DFT results

Task: estimate the a learned potential, which relaxed it where DFT didn't result for LaPt₂Al (space group Cmcm, #63).
Answer: MLFF-relaxed volume 20.02 Å^3/atom, MLIP formation energy of the MLIP-relaxed structure -1.118 eV atom⁻¹ and ML-potential energy above competing phases at the potential's own optimised structure 3 meV per atom

Task: estimate the hybrid DFT (HSE06) result for AgBaSF (space group P4/nmm).
Answer: total magnetic moment per atom 0.00 μB/atom

Task: estimate the hybrid DFT (HSE06) result for YCuZnP2 (space group P3m1).
Answer: calculated electronic band gap 0.46 eV

Q: What does DFT (r2SCAN) give for CsCuSe (space group P4/nmm, #129)?
A: The volume per atom is 27.4 Å^3/atom.

Q: What does r2SCAN+rVV10 give for Li5NS (space group P-6m2)?
A: The heat of formation is -0.82 eV atom⁻¹.

Q: What does DFT (r2SCAN) give for CaRh₃Si₂ (space group Imma, #74)?
A: The heat of formation is -0.99 eV atom⁻¹.

Task: estimate the DFT (r2SCAN) result for Li₅Fe₂N₄ (space group C2, #5).
Answer: theoretical density 3.26 g/cm^3, formation energy ΔEcp relative to the most competing phases 87 meV per atom, atomisation energy per atom 3.74 eV atom⁻¹ and total density of states (TDOS) at EF 0.22 per eV per atom

Q: What does DFT (r2SCAN) give for Ni3InAlSe2 (space group R-3m) (remark: the magnetic order is undecided)?
A: The total magnetic moment per atom is 0.06 μB/atom.

Task: estimate the DFT (r2SCAN) result for Sr₂CaAs₂ (space group P2₁/m, #11).
Answer: theoretical density 3.75 g/cm^3, formation energy ΔEcp relative to the most competing phases 17 meV per atom and atomisation energy per atom 3.64 eV atom⁻¹

Q: What does DFT (r2SCAN) give for IrPTe (space group P213)?
A: The theoretical density is 10.45 g/cm^3 and the atomisation energy per atom is 4.84 eV atom⁻¹.

Q: What does DFT-PBE give for TbSF (space group P63/mmc)?
A: The volume per atom is 17.2 Å^3/atom.
When TbSF (P4/nmm) is measured, the volume is 16.55 Å³/atom (diffraction).

Task: estimate the DFT (r2SCAN) result for LaCu₂Ga₂ (space group I4/mmm, #139).
Answer: theoretical density 7.32 g/cm^3, formation energy ΔEcp relative to the most competing phases 15 meV per atom, atomisation energy per atom 3.96 eV atom⁻¹ and total density of states (TDOS) at EF 0.54 per eV per atom